First-principles data

* HfV3Al2C2 (space group P3m1): hybrid DFT (HSE06) density of states within about 0.4 eV of the Fermi level 0.371 states/eV per atom
* K2SrZn2S4 (space group C2/m): DFT (PBEsol) hole mass (harmonic mean over directions) 0.868 m_e
* rutile MgF2: GAM shear modulus (Hill average) 50.72 GPa, Young's modulus (Hill average) 128.9 GPa, elastic constant C11 130.9 GPa, elastic constant C12 82.09 GPa, elastic constant C13 57.86 GPa, elastic constant C33 190.2 GPa; vs experiment: shear modulus = 54.7 GPa (298 K, ultrasonic pulse superposition), Young's modulus = 114 GPa (polycrystal), C11 = 140.8 GPa (single crystal, 300 K), C12 = 87 GPa (tetragonal, single crystal, 298 K), C13 = 62 GPa (single crystal), C33 = 205.3 GPa (298 K, ultrasonic pulse superposition)
* Sr2TeBr2 (11-20) (space group P-3m1), 7.1 Å thick: DFT (PBEsol) ionization energy 4.48 eV
* BaMgBiH (11-20) (space group P3m1), 7.2 Å thick: DFT (r2SCAN) ionization energy 4.28 eV
* PbSnS3 (space group Pnma), (010) surface, 7.8 Å film: optPBE-vdW (remark: doubtful: it includes the strain energy of another functional's geometry) surface energy 0.39 J/m2
* TiCu2Ge (space group P4/mmm), neutral interstitial B atom, 32-site supercell, all Δμ = 0 relative to the elemental phases: hybrid DFT (HSE06) (remark: doubtful: it includes the strain energy of another functional's geometry) defect formation energy 0.86 eV
* NbCrTe5 (010) (space group P21/m), 9.3 Å thick: DFT (r2SCAN) (remark: doubtful: it includes the strain energy of another functional's geometry) surface energy 0.62 J/m2
* TiNb3C2P2 (11-20) (space group P3m1), 6.5 Å thick: DFT (r2SCAN) surface energy 2.59 J/m2
* Ti2NbMo3 (010) (space group Amm2), 6.5 Å thick: DFT-LDA work function 4.27 eV
* Fe3Si (space group P63/mmc), (0001) surface, 6.1 Å film: DFT (r2SCAN) (remark: doubtful) orbital moment of the most magnetic element 0.049 μB
* ZrTaCr2O8 (space group Cmmm), S substituting for O (next to 2 Cr and 1 Ta), 1 in every 16 substituted: hybrid DFT (HSE06) net spin moment of the cell 10 μB, largest spin moment on one atom 2.751 μB
* Co2V2O7 (010) (space group C2/m), 4.2 Å thick: hybrid DFT (HSE06) ionization energy 6.92 eV
* Zn8S5Te3 (space group Cm): PET-OMAD-S (machine-learned potential) shear modulus (Hill average) 28.42 GPa, Young's modulus (Hill average) 74.04 GPa, Poisson's ratio (Hill average) 0.302
* PtCuAl (space group F-43m): DFT (PBEsol) bulk modulus 143 GPa
* GeSi2 (010) (space group P21/m), 7.8-Å-thick slab passivated with hydrogen: hybrid DFT (HSE06) electron affinity 3.17 eV
* Li5AgV2S6Se2 (space group Cm): DFT (r2SCAN) hole mass (harmonic mean over directions) 1.670 m_e, median energy of the optical transitions 4.896 eV, energy of mixing from Ag3VS3Se and Li3VS3Se in the R3m structure -5.796 meV/atom
* TiWB2 (010) (space group Pmc21), 4.5 Å thick: HISS (remark: doubtful: it includes the strain energy of another functional's geometry) surface energy 4.43 J/m2
* PdCu3 (100) (space group I4/mmm), 7.4 Å thick: hybrid DFT (HSE06) (remark: doubtful: it includes the strain energy of another functional's geometry) surface energy 1.41 J/m2
* In2AlF6 (space group C2/m), (010) surface, 3.6 Å film: DFT (r2SCAN) (remark: doubtful) work function 5.60 eV
* HfNbMn2 (110) (space group P4/mmm), 4.3 Å thick: PBEsol+SOC density of states within about 0.2 eV of the Fermi level 1.414 states/eV per atom, largest spin moment on one atom 1.743 μB, largest orbital moment on one atom, in size 0.028 μB
* Mn7FeB8 (space group Cm): DFT (PBEsol) volume 8.1 Å³/atom
* YbFe2Ge2 (space group I4/mmm): HISS (remark: doubtful: the result may owe much to the strain of another method's geometry) net moment 1.07 μB/atom
* Cs2Tl3Cl5 (space group C2/m), (010) surface, 4.6 Å film: hybrid DFT (HSE06) calculated band gap 4.80 eV
* Ti3Pt2NiSi3 (space group Imm2): BEEF-vdW (remark: doubtful: it includes the strain energy of another functional's geometry) energy of formation -0.78 eV/atom
* Sc9ZrAl2 (space group P4/mmm), neutral Al antisite on the Sc site (site 3 of 4), 24-site supercell, all Δμ = 0 relative to the elemental phases: DFT (r2SCAN) defect formation energy -0.57 eV
* Ni3P (space group Cmcm): DFT (r2SCAN) lattice constant a 3.351 Å, lattice constant b 7.789 Å, lattice constant c 6.581 Å, density 8.006 g/cm³, mean distance to the nearest neighbour 2.243 Å, shortest distance between two atoms 2.223 Å; vs experiment: Ni3P (Fe3P type, I-4): density = 7.7 g/cm³ (298 K)
* In3P2As (space group Pmn21): DFT (r2SCAN) hole mass (harmonic mean over directions) 0.128 m_e
* Ba3CaMg2 (space group P4/mmm), (110) surface, 9.0 Å film: HISS+SOC density of states within about 0.2 eV of the Fermi level 1.155 states/eV per atom
* PdPt2Sb2 (10-11) (space group R-3m), 10.3 Å thick: DFT (PBEsol) work function 4.77 eV
* Ba6O5F (010) (space group C2/m), 17.4 Å thick: DFT (PBEsol) work function 2.31 eV
* ScTaN2 (11-20) (space group P63/mmc), 4.6 Å thick: DFT (PBEsol) density of states within about 0.2 eV of the Fermi level 0.563 states/eV per atom